DFT results

[vdW-DF2] rhombohedral Nb3Mo3AgAl [R3], neutral point defect Nb_Ag, 32-atom supercell, elemental reference states (remark: doubtful: it includes the strain energy of another functional's geometry): E_f = -1.28 eV
[r²SCAN+D3(BJ)] (100)-oriented orthorhombic La3Zn2Ga surface [Cmmm], d_slab = 7.8 Å: work function = 3.10 eV
[SevenNet-0+D3(BJ) (machine-learned potential)] cubic HfCrFeAl [F-43m], point defect Zn_Fe, 1 in every 8 substituted: substitution energy E_sub = 0.58 eV
[MS0] triclinic InGa2B2N5 [P1]: computed band gap = 2.23 eV
[r²SCAN-L] NiAs-type PtSn [P63/mmc], Si substituting for Pt, 1 in 16 (remark: doubtful: it includes the strain energy of another functional's geometry): substitution energy E_sub = 2.17 eV
[LDA] Cs4BeAs2 [R-3m]: formation energy = -0.45 eV atom⁻¹
[HSE06] monoclinic Y5TiN6 [C2/m] (remark: doubtful: it includes the strain energy of another functional's geometry): formation energy = -1.75 eV atom⁻¹
[BEEF-vdW] Ba3TcO6 [C2/m]: density of states N(E) averaged over approximately EF ± 0.2 eV = 0.708 states/eV per atom
[r²SCAN+SOC] trigonal AuCuSn2 [P-3m1]: density of states N(E) averaged over approximately EF ± 0.4 eV = 0.316 states/eV per atom
[LDA] (110)-oriented tetragonal Y2NiIn surface [P4/mmm], d_slab = 12.0 Å: density of states N(E) averaged over approximately EF ± 0.2 eV = 0.721 states/eV per atom
[HSE12s+SOC] rhombohedral lead metastannate [R-3]: computed band gap = 4.15 eV; vs measured: PbSnO3 (Fd-3m): band gap = 2.8 eV (powder, UV-vis diffuse reflectance)
[r2SCAN] (001)-oriented monoclinic NiNbO4 surface [C2/m], d_slab = 18.4 Å: magnetic moment per atom = 0.17 μ_B/atom
[r2SCAN] CoAu2Zn5, (100) slab, ca. 8 Å thick, in the ordered crystal's own setting: density of states N(E) averaged over approximately EF ± 0.2 eV = 0.341 states/eV per atom
[HSE06] wurtzstannite copper zinc silicon selenide, point defect Te_Cu, 1 in every 8 substituted (remark: doubtful: this method may have relaxed the cell to another structure than the given one): computed widest DOS gap near the Fermi level EF = 1.133 eV; vs measured: undoped Cu2ZnSiSe4 (orthorhombic, wurtzite-derived, Pmn21): band gap = 2.2 eV
[LDA (VWN)] (110)-oriented monoclinic LiAuS2 surface [C2/m], d_slab = 12.6 Å: computed lowest direct bandgap = 0.417 eV
[r2SCAN] (100)-oriented tetragonal Y2Sc2Ge2N surface [I4/mmm], d_slab = 8.5 Å: surface formation energy = 1.46 J/m^2
[r2SCAN] (110)-oriented tetragonal nickel monoboride surface [I41/amd], d_slab = 6.2 Å: work function = 5.39 eV
[PBEsol] TiAg2Al, (110) slab, thickness: approx. 8 Å: a = 4.184 angstrom, lattice parameter b = 7.411 angstrom, ⟨dNN⟩ = 2.713 angstrom, thickness excluding van der Waals radii = 6.485 angstrom
[r2SCAN] YNi2Zn4 [P42/mnm], (001) surface, 8.0 Å film: ⟨dNN⟩ = 2.491 angstrom, slab thickness between the outermost nuclei = 6.067 angstrom, closest atom–atom distance = 2.442 angstrom
[PBEsol] monoclinic Zn2PbSnTe4 [P2/m]: B0 = 53 GPa
[r2SCAN] orthorhombic Sc5Se4S [Immm]: density of states N(E) averaged over approximately EF ± 0.2 eV = 0.599 states/eV per atom
[r2SCAN] (010)-oriented orthorhombic Sc2MnRh3 surface [Cmmm], d_slab = 19.7 Å: work function = 4.02 eV
[TASK] tetragonal Ba2CaMg3 [P4/mmm], point defect Zr_Ca, with 11.1% zirconium: density of states N(E) averaged over approximately EF ± 0.4 eV = 0.828 states/eV per atom
[HSE06] monoclinic Y4GeBiSe2 [P2/m], point defect Pb_Bi, 1 in every 4 substituted: substitution energy E_sub = 0.81 eV
[PBEsol] tetragonal FePt2Ni [P4/mmm], substitutional vanadium impurity at the Ni site, 1 in every 8 substituted (remark: doubtful): substitution energy E_sub = -1.08 eV
[PBEsol] (101)-oriented tetragonal BaAl2Te4 surface [P4/nbm], d_slab = 5.2 Å: ionization potential = 5.06 eV
[SCAN+rVV10] orthorhombic copper(I) dicyanamide [Cmcm], point defect F_N (next to 1 C), with 4.17% fluorine: computed widest DOS gap near the Fermi level EF = 2.287 eV, computed E_LUMO − E_HOMO = 2.287 eV
[r²SCAN+D3(BJ)] NbI5 [P21/c], Se substituting for I (site 2 of 5), 1 in 20: substitution energy E_sub = 1.29 eV
[r²SCAN+D3(BJ)] monoclinic TaMoSe4 [Pm]: average interlayer spacing = 6.369 angstrom
[HSE06] monoclinic Mg3LuSc2N3O3 [C2/m]: B0 = 182 GPa
[r2SCAN] CaMg3Bi3 [R-3]: density of states N(E) averaged over approximately EF ± 0.4 eV = 0.492 states/eV per atom
[BEEF-vdW] rhombohedral HfZr2Ti4N7 [R3m], point defect O_N (site 4 of 7), with 14.3% oxygen: density of states N(E) averaged over approximately EF ± 0.4 eV = 0.435 states/eV per atom